crystal & space group & system & functional & remark & result & experimental value \\
\hline
RuNi2Si6 & P-3m1 & - & PET-OMat-S (machine-learned potential) & - & frequency of the lowest Γ-point optical mode (negative values denote imaginary frequencies) 65.52 cm^-1 & - \\
RbBe2BO3F2 & R32 & - & DFT-PBEsol & - & hole conductivity effective mass (directional harmonic mean) 2.510 m₀ & - \\
B2 MnPd & Pm-3m & - & LDA (VWN) & doubtful & density of states N(E) averaged over approximately E$_F$ ± 0.4 eV 0.630 states/eV per atom & - \\
InGaS2 & - & sheet, +1% uniaxial strain along a shortest lattice vector & DFT-PBE & doubtful & minimum distance from Ga to its nearest neighbors 2.335 angstrom & - \\
CdZnTe2 & P3m1 & -2.4% biaxial strain in the (0001) plane, other dimensions held & PET-OMat-S (machine-learned potential) & - & frequency of the lowest Γ-point optical mode (negative values denote imaginary frequencies) 32.25 cm^-1 & - \\
monoclinic CdNb$_2$S$_7$Zn & C2, #5 & - & MACE-MPA-0+D3(BJ) (machine-learned potential) & - & volume 24 Å³/atom & - \\
hexagonal ordered Si$_{0.5}$Ge$_{0.5}$ & P6$_3$/mmc, #194 & - & optB88-vdW & - & Fermi velocity averaged over the Fermi surface 11.69 10⁵ m/s; energy relative to the Pmm2 phase 406.1 meV/atom & - \\
BaZrAl4Ge4 & P2/m & -1.5% biaxial strain in the (001) plane & PET-OMAD-S (machine-learned potential) & - & strain energy 2.977 meV/atom; half-trace of the in-plane stress tensor (compression negative) -1.524 GPa & - \\
WN & P63/mmc & - & rSCAN & doubtful: it includes the strain energy of another functional's geometry & total energy per atom referenced to the wurtzite (B4) structure -123.5 meV/atom & - \\
C40 TaSi2 & P6222 & - & PET-OMAD-S (machine-learned potential) & - & compression modulus 179 GPa & bulk modulus 192.5 GPa (295 K, resonant ultrasound spectroscopy) \\
Sc3Ga2N5 & C2/m & - & DFT-PBEsol & - & minimum distance from Ga to its nearest neighbors 2.066 angstrom; distance from Ga to its farthest first-shell neighbor 2.229 angstrom & - \\
cubic AlSiW$_6$ & Pm-3, #200 & - & DFT-r2SCAN & - & density of states N(E) averaged over approximately E$_F$ ± 0.2 eV 0.437 states/eV per atom & - \\
trigonal Mo$_2$RuSi$_6$ & P-3m1, #164 & at 6 GPa & DFT-PBEsol & - & density of states N(E) averaged over approximately E$_F$ ± 0.2 eV 0.525 states/eV per atom & - \\
TiNbGeSi3 & C2 & -1% uniaxial strain along [100] & DFT-PBEsol & - & D(E$_F$) 0.263 states/eV per atom; strain energy 1.563 meV/atom; σ (uniaxial, tension positive) -3.364 GPa & - \\
BaPbRu2O6 & Imm2 & - & WC & - & density of states N(E) averaged over approximately E$_F$ ± 0.2 eV 0.594 states/eV per atom; spin polarization ratio near the Fermi energy -0.07 %; largest local spin magnetic moment μ$_{spin}$ 0.988 μB & - \\
tetragonal MgSe$_3$Ti & P4mm, #99 & - & LDA+U & - & calculated smallest valence-to-conduction band gap at the same k-point 1.080 eV & - \\
zinc-blende AsGa & - & +2% uniaxial strain along [111] & DFT-r2SCAN & - & volume 23 Å³/atom & unstrained AsGa (F-43m): volume 22.59 Å³/atom (diffraction) \\
tetragonal ordered Hf$_{0.5}$Zr$_{0.5}$Se$_2$ & I-4m2, #119 & +1.5% biaxial strain in the (001) plane & PET-OMat-S (machine-learned potential) & - & strain energy 6.481 meV/atom; half-trace of the in-plane stress tensor (compression negative) 2.479 GPa & - \\
tetragonal BiNaO$_2$ & P4mm, #99 & - & DFT (LDA) & doubtful: it relaxed to a cell whose proportions differ from the given one's by over 8% & formation energy per atom -1.3 eV per atom & - \\
hexagonal As$_2$BeSi & P-6m2, #187 & - & DFT-r2SCAN & doubtful: it includes the strain energy of another functional's geometry & formation energy per atom 0.5 eV per atom & - \\
HfMo$_2$Se$_5$Te & - & two-dimensional structure & DFT-PBEsol & - & density of states N(E) averaged over approximately E$_F$ ± 0.2 eV 0.258 states/eV per atom & - \\
ordered SiAs$_{0.5}$P$_{0.5}$ & - & two-dimensional structure, -1% biaxial strain in its plane & DFT-PBEsol & - & calculated energy gap 1.7 eV & - \\
B2 AlRu & Pm-3m, #221 & - & rev-vdW-DF2 & - & density of states N(E) averaged over approximately E$_F$ ± 0.2 eV 0.808 states/eV per atom; Fermi velocity averaged over the Fermi surface 5.475 10⁵ m/s; G$_H$ 110.2 GPa; VRH Young's modulus 281.5 GPa; c$_{11}$ 328.1 GPa; c$_{12}$ 152.5 GPa & shear modulus 106 GPa (polycrystal, experimental column of Table 8), Young's modulus 267 GPa (B2) \\
cubic CoMn$_{15}$ & Pm-3m, #221 & - & DFT-PBEsol & - & density of states N(E) averaged over approximately E$_F$ ± 0.4 eV 1.691 states/eV per atom; spin polarization ratio near the Fermi energy 52.03 %; largest local spin magnetic moment μ$_{spin}$ 1.686 μB & - \\
tetragonal IrNi$_3$Si$_8$ & P4/mmm, #123 & - & DFT-r2SCAN & - & volume 14 Å³/atom & - \\
rock-salt InN & - & - & DFT-PBEsol & - & cell parameter a 4.640 angstrom; D$_{calc}$ 8.563 g cm⁻³; average nearest-neighbour interatomic distance 2.320 angstrom; minimum distance from N to its nearest neighbors 2.320 angstrom; distance from N to its farthest first-shell neighbor 2.320 angstrom & InN (P63mc): density 6.81 g/cm³ (298 K) \\
rhombohedral AlGaO$_3$ & R32, #155 & - & DFT-PBE & - & cell parameter a 4.941 angstrom; lattice constant c 13.37 angstrom; D$_{calc}$ 5.101 g cm⁻³; average nearest-neighbour interatomic distance 1.914 angstrom & - \\
CoNiCu2 & R-3m & - & DFT-PBEsol & - & Drude ħω_p (c-axis component) 4.930 eV; mean ρ$_0$ × λ over crystal directions 6.705 10⁻¹⁶ Ω m²; ρλ perpendicular to the c-axis 5.652 10⁻¹⁶ Ω m²; bulk resistivity × MFP, c direction 10.69 10⁻¹⁶ Ω m² & - \\
MnAl2O4 spinel & Fd-3m & - & DFT (LDA) & not the ground state & largest local spin magnetic moment μ$_{spin}$ 4.439 μB & ordered moment 3.3 μB (spinel, for Mn, neutron diffraction) \\
trigonal Cd$_2$STe$_2$Zn & P3m1, #156 & - & RPBE & - & volume 32 Å³/atom & - \\
rhombohedral CoHfO$_3$ & R-3, #148 & - & DFT-PBE & - & c$_{44}$ 37.30 GPa; largest local spin magnetic moment μ$_{spin}$ 2.494 μB; Hill-averaged Poisson ratio 0.366; polycrystalline longitudinal elastic wave velocity v$_l$ 5.210 km s⁻¹; isotropic aggregate V$_S$ 2.397 km s⁻¹; Debye characteristic temperature from elastic data 354.0 K & - \\
SnPTe3 & P21/c & - & HSE06@PBE & - & calculated smallest valence-to-conduction band gap at the same k-point 1.080 eV & - \\